ω-Zr in #191 by DFT (PBEsol) → phonon-limited resistivity at 300 K 39.5 μΩ cm; vs measured: Zr (P63/mmc): resistivity 42.9 μΩ cm (298 K)
MgB2Se2S2 in Cm by DFT (PBEsol) → bulk modulus 37 GPa
Sr₂Ca₂Cd₂P₂BiSb in #8, in the unit cell of Sr₂Ca₂Mg₂P₂BiSb by CAM-B3LYP+SOC → theoretical band gap 3.05 eV
ZnPI in #63 by rVV10 → volume 27.6 Å³/atom
Sn₃Ge₂Si₃ in #156, under 2 GPa by GFN1-xTB (tight binding) → volume 25.5 Å³/atom
Mg₂Hg₅S₇ in #160 by MACE-MPA-0 (machine-learned potential) → volume 26.0 Å³/atom
Cr₆PdPtN₂ in #225 by HSE06 hybrid DFT → transverse speed of sound in a polycrystal 4.476 km/s, elastic Debye temperature 665.0 K
K₂NaBi in #194, ε_biax = -3% in the (0001) plane by r2SCAN meta-GGA → lowest optical phonon at the zone centre (negative if imaginary) 32.86 cm⁻¹
K2CdSnS3Se in Cm by r2SCAN meta-GGA → theoretical band gap 1.68 eV
YCo₄Ga in #216, under uniaxial strain of -1% in the [001] direction by HSE06 hybrid DFT → net magnetic moment 1.21 μB/atom; vs measured: unstrained YCo4Ga (alloy, P6/mmm): saturation moment per atom 0.7167 μB (4 K, magnetisation to 9 T)
B1 ZrN, under uniaxial strain of +3% in the [111] direction by DFT (PBEsol) → phonon-limited resistivity at 300 K 12.3 μΩ cm; vs measured: unstrained ZrN (rock-salt, Fm-3m): resistivity 13.6 μΩ cm (bulk, approximate)
Fe2Se3 in R-3c by DFT (PBEsol) (remark: without LO-TO splitting) → highest zone-center phonon frequency 294 cm-1
Zr₃In in #47 by HISS (remark: doubtful) → mean Fermi velocity 3.194 10⁵ m/s
MoWAl in #63 by vdW-DF2 → volume 16.5 Å³/atom
In in #166 by SevenNet-l3i5 (machine-learned potential) → energy relative to the I4/mmm structure 3.65 meV/atom
SbB4P3As2 in R3m, at 6 GPa by DFT (PBEsol) (remark: without LO-TO splitting) → highest zone-center phonon frequency 796 cm-1
SiHF3 in Cmc21 by optB86b-vdW → theoretical smallest direct gap 8.331 eV
Sr4PbSe5 in I4/m by r2SCAN meta-GGA → lattice constant a 9.901 Å, lattice constant c 6.249 Å, density 5.165 g/cm³, mean distance to the nearest neighbour 3.120 Å, mean distance from Se to its 6 nearest neighbours 3.129 Å
CuGa₃Sb₂Te₂ in #115 by DFT (PBEsol) (remark: without LO-TO splitting) → highest zone-center phonon frequency 225 cm-1
Ta2V4AsP5 in Cm by r2SCAN meta-GGA → mean distance from V to its 6 nearest neighbours 2.429 Å
Mg₂Hg₄Se₃S₃ in #1 by r2SCAN meta-GGA → volume 26.5 Å³/atom
Ti₂W₂C₃ in #139 by PET-OMat-S (machine-learned potential) → bulk modulus 233 GPa
K₄H₄TeSSe₂ in #8 by DFT (PBEsol) → mean electron effective mass 0.36 m_e
Cd₂Zn₄S₂TeSe₃ in #5 by revPBE0 → theoretical band gap 2.64 eV